[hybrid DFT (HSE06)] Ca4SiGe3 (space group Cm), on the lattice of Sr4SiGe3: calculated band gap = 0.00 eV
[rev-vdW-DF2] TiSn2S2Te2Se2 (space group C2/m): lattice constant a = 14.15 Å, lattice constant b = 3.706 Å, lattice constant c = 9.157 Å, density = 5.402 g/cm³, mean distance to the nearest neighbour = 2.627 Å, β of the conventional cell = 102.6 °
[DFT (r2SCAN)] BiScO2 (space group R-3m, #166), constrained to the LuBiO2 lattice: density of states within about 0.2 eV of the Fermi level = 0.108 states/eV per atom
[DFT (PBEsol)] GaNi6Mg (space group P4/mmm, #123), constrained to the MgPt6Ga lattice: density of states within about 0.2 eV of the Fermi level = 1.201 states/eV per atom, spin polarisation near the Fermi level = -68.39 %, largest spin moment on one atom = 0.465 μB
[AM05] Li2CsI3 (space group P-4m2, #115): volume = 39.0 Å³/atom
[DFT (PBEsol)] AuCs2P (space group Cmcm, #63): hole mass (harmonic mean over directions) = 0.698 m_e, shear modulus (Hill average) = 6.47 GPa, Young's modulus (Hill average) = 17.48 GPa, Poisson's ratio (Hill average) = 0.351, longitudinal speed of sound in a polycrystal = 2.145 km/s
[rVV10] Al4AgCo3 (space group P3m1, #156), constrained to the Co3CuAl4 lattice: density of states within about 0.2 eV of the Fermi level = 0.808 states/eV per atom, spin polarisation near the Fermi level = -36.20 %, shear modulus (Hill average) = 52.17 GPa, Young's modulus (Hill average) = 140.4 GPa, elastic constant C11 = 229.0 GPa, elastic constant C12 = 133.2 GPa
[TPSSh] MnCuO2 (space group P-1, #2): largest spin moment on one atom = 3.686 μB; vs experiment: ordered moment = 3.05 μB (triclinic, magnetically ordered, powder, for Mn, earlier neutron diffraction)
[hybrid DFT (HSE06)] KNi2Se2 (space group I4/mmm), on the lattice of KNi2S2 (remark: doubtful: it relaxed to a cell whose proportions differ from the given one's by over 8%): density of states within about 0.2 eV of the Fermi level = 0.638 states/eV per atom
[SevenNet-0 (machine-learned potential)] RhCdCl6 (space group R-3, #148): shear modulus (Hill average) = 8.44 GPa, Young's modulus (Hill average) = 22.53 GPa, elastic constant C11 = 34.24 GPa, elastic constant C12 = 15.25 GPa, elastic constant C13 = 16.84 GPa, elastic constant C33 = 38.92 GPa
[GAM] SnO2 (space group I-42d, #122): shear modulus (Hill average) = 7.58 GPa, Young's modulus (Hill average) = 19.85 GPa, elastic constant C11 = 35.15 GPa, elastic constant C12 = 3.10 GPa, elastic constant C13 = 14.83 GPa; vs experiment: SnO2 (P42/mnm): Young's modulus = 262 GPa (single crystal, Voigt-Reuss-Hill average of ultrasonic elastic constants); SnO2 (cassiterite (rutile structure), P42/mnm): shear modulus = 101.8 GPa (298 K, isotropic average)
[r²SCAN+D3(BJ)] AlGaSe3 (space group Cmc2_1, #36): lattice constant a = 3.788 Å, lattice constant b = 19.71 Å, lattice constant c = 6.224 Å, density = 4.769 g/cm³, mean distance to the nearest neighbour = 2.405 Å, shortest distance from Se to its first shell of neighbours = 2.357 Å
[mBEEF] WLuMg2O6 (space group R3, #146): density of states within about 0.2 eV of the Fermi level = 0.812 states/eV per atom
[hybrid DFT (HSE06)] AlCu7 (space group I4/mmm, #139): energy of formation = -0.09 eV/atom
[r²SCAN+D3(BJ)] rhombohedral Bi (space group R-3m, #166): calculated band gap = 0.00 eV; vs experiment: smallest direct gap = 0.01 eV (semimetal, gap at L point, approximate)
[DFT (r2SCAN)] tetragonal SnSrO3, uniaxial strain ε = -2.4% along [110]: median energy of the optical transitions = 9.659 eV, energy relative to the unstrained cell = 6.148 meV/atom, uniaxial stress, positive in tension = -6.013 GPa
[HISS] β-ZrSi, uniaxial strain ε = +0.75% along [100]: calculated band gap = 0.00 eV; vs experiment: unstrained ZrSi (phase not stated): band gap = 0 eV (metallic, no gap)
[PET-OMat-S (machine-learned potential)] CoLaH6 (space group R-3m, #166): bulk modulus = 68 GPa
[DFT (r2SCAN)] MnHgSeTe (space group P-4m2, #115) (remark: not the ground state): net moment = 1.25 μB/atom
[hybrid DFT (HSE06)] Cs2GeClBr3 (space group Immm, #71): lattice constant a = 5.335 Å, lattice constant b = 5.550 Å, lattice constant c = 18.12 Å, density = 3.797 g/cm³, mean distance to the nearest neighbour = 3.018 Å, shortest distance from Cl to its first shell of neighbours = 2.668 Å
[hybrid DFT (HSE06)] Ag4MgP2 (space group P4_2/mnm, #136) (remark: doubtful: it includes the strain energy of another functional's geometry): energy of formation = -0.05 eV/atom
[SevenNet-l3i5 (machine-learned potential)] Ta2TiNb2C5 (space group R3m, #160): shear modulus (Hill average) = 164.5 GPa, Young's modulus (Hill average) = 415.0 GPa, elastic constant C11 = 502.6 GPa, elastic constant C12 = 170.6 GPa, elastic constant C13 = 203.7 GPa, elastic constant C33 = 450.3 GPa
[MACE-MPA-0 (machine-learned potential)] NbGaBa2O6 (space group P4/mmm, #123): lowest optical phonon at the zone centre (negative if imaginary) = -66.71 cm⁻¹
[hybrid DFT (HSE06)] SrMnNiGe2 (space group F222), I-4m2 order: calculated band gap = 0.00 eV